First-principles data

TiPt$_2$Al$_4$ in R-3m | r²SCAN | average volume per atom 16 Å³ per atom
AuIn2 in Fm-3m, +0.75% uniaxial strain along [111] | r2SCAN+SOC | average volume per atom 23 Å³ per atom [lab value: unstrained AuIn2 (Fm-3m): volume 22.91 Å³/atom (diffraction)]
Fe$_{13}$Ge$_3$ in Pm-3m, ε_[111] = +1.5%, uniaxial | HSE (remark: doubtful) | average volume per atom 13 Å³ per atom
YPtSiGe in Cmcm | MACE-MPA-0 (machine-learned potential) | average volume per atom 19 Å³ per atom
V2C in P-3m1 | PET-MAD-S 1.6 (machine-learned potential) | average volume per atom 11 Å³ per atom [lab value: V2C (Pbcn): volume 10.99 Å³/atom (diffraction)]
BaBi$_2$Sc$_2$Se$_7$ in R32 | SevenNet-l3i5 (machine-learned potential) | average volume per atom 43 Å³ per atom
LaAu6Si2 in P4/mmm, +1.6% biaxial strain in the (001) plane | r2SCAN+rVV10 | average volume per atom 19 Å³ per atom
ordered Mg$_6$AgAl$_{0.5}$Ga$_{0.5}$ in Cmmm, +0.5% isotropic strain within the (001) plane | PET-OMat-S (machine-learned potential) | average volume per atom 21 Å³ per atom